Crystal; Space group; experiment; Method; Remark; Longitudinal speed of sound in a polycrystal [km/s]; Transverse speed of sound in a polycrystal [km/s]; Elastic Debye temperature [K]
Li2CuMoWO8; P1, No. 1; -; DFT-PBE; -; 4.797; 2.801; 412.3
AlN; F-43m, No. 216; "AlN (P63mc): longitudinal speed of sound = 10570 m/s, Debye temperature = 1150 K (298 K); AlN (wurtzite, P63mc): transverse speed of sound = 6333 m/s"; DFT-PBE; -; 10.54; 6.145; 922.3
Ga4AlSb3As2; Imm2; -; MACE-MPA-0 (machine-learned potential); -; 4.171; 2.325; 256.3
HgTe; F-43m; longitudinal speed of sound = 2.76 km/s (298 K), Debye temperature = 141 K (sphalerite); DFT-PBEsol; doubtful: the k-mesh, or the interpolation on it, may be too coarse; 2.720; 1.195; 123.0
Al5InN2P4; Pm; -; MACE-MPA-0 (machine-learned potential); -; 7.016; 3.672; 469.3
K4AgAuBi2; C2/m, No. 12; -; DFT-PBE; -; 2.245; 1.217; 121.6
B4PN3; P-43m, No. 215; -; SevenNet-l3i5 (machine-learned potential); -; 13.57; 7.564; 1308
cubic InN; -; InN (P63mc): Debye temperature = 660 K (298 K); DFT-PBEsol; -; 5.457; 2.760; 369.4
Mg4Sn2SiGeN8; P1, No. 1; -; DFT-PBEsol; -; 7.298; 4.023; 574.6
ordered In0.25Ga0.75Sb; P-43m, No. 215; -; SevenNet-l3i5 (machine-learned potential); -; 3.087; 1.746; 183.4
InGa5P3As3; Cm, No. 8; -; PET-OMAD-S (machine-learned potential); -; 4.911; 2.752; 324.2
Ge; -; longitudinal speed of sound = 5.18 km/s (293 K), transverse speed of sound = 3.26 km/s, Debye temperature = 374 K (compiled low-temperature limit); PET-MAD-S 1.6 (machine-learned potential); -; 4.532; 2.617; 304.1
bromargyrite (AgBr); -; longitudinal speed of sound = 2.9 km/s, Debye temperature = 144 K; DFT (LDA); -; 3.279; 1.305; 156.6
In4AsP2N; P-42m, No. 111; -; PET-MAD-S 1.6 (machine-learned potential); -; 4.595; 2.327; 271.6
InGaAl4P6; C222, No. 21; -; PET-OMAD-S (machine-learned potential); -; 6.490; 3.558; 427.2
Co; Fm-3m; "Debye temperature = 410 K (cubic); Co (P63/mmc): transverse speed of sound = 3000 m/s; Co (hcp, P63/mmc): longitudinal speed of sound = 5.73 km/s (293 K)"; PET-OMat-S (machine-learned potential); -; 5.757; 3.287; 491.0
InGaTe5; I-4, No. 82; -; DFT-PBEsol; -; 2.664; 1.664; 172.5
cubic ScN; -; Debye temperature = 721 K; DFT-PBEsol; -; 9.979; 6.173; 906.4
Zr4O4TeS3; R3, No. 146; -; DFT-PBE; -; 5.737; 2.894; 379.0
In2Al2Ga4As5N3; Pm, No. 6; -; PET-MAD-S 1.6 (machine-learned potential); -; 5.248; 2.922; 364.0
Mg2ZnHgSTe3; Pmm2; -; DFT (LDA); -; 3.567; 1.651; 180.5
Al4BSbAs4; Imm2, No. 44; -; SevenNet-0 (machine-learned potential); -; 5.216; 2.749; 325.3
Ga5AlP5N; Cm, No. 8; -; SevenNet-l3i5 (machine-learned potential); -; 5.791; 3.130; 390.6
cubic spinel ZnIn2O4; -; -; MACE-MPA-0 (machine-learned potential); -; 5.722; 2.977; 419.5
Ba2ZrSnO6; Fm-3m; -; DFT (LDA); -; 6.696; 3.847; 527.0
rock-salt SnAs; -; Debye temperature = 204 K (single crystal, calorimetric, T^3 term of low-temperature specific heat); PET-OMAD-S (machine-learned potential); -; 3.962; 2.062; 240.6
Ga5Sb3PAs; P1, No. 1; -; PET-OMat-S+D3(BJ) (machine-learned potential); -; 4.436; 2.557; 286.8
Al5InP3As3; Cm, No. 8; -; GFN1-xTB (tight binding); -; 5.420; 2.847; 337.4
ordered In0.75Ga0.25Sb; P-43m, No. 215; -; PET-OMAD-S (machine-learned potential); -; 3.532; 1.939; 200.6
zinc-blende CdTe; F-43m; longitudinal speed of sound = 3.35 km/s (zincblende), transverse speed of sound = 1.7 km/s (zincblende, 300 K), Debye temperature = 162 K; DFT-PBEsol; -; 3.215; 1.558; 160.7
CoCuAl; F-43m, No. 216; -; EAM (force field); -; 4.704; 0.914; 125.2
Zn2Sc3GaO8; R-3m; -; r²SCAN+D3(BJ); -; 7.585; 4.021; 594.9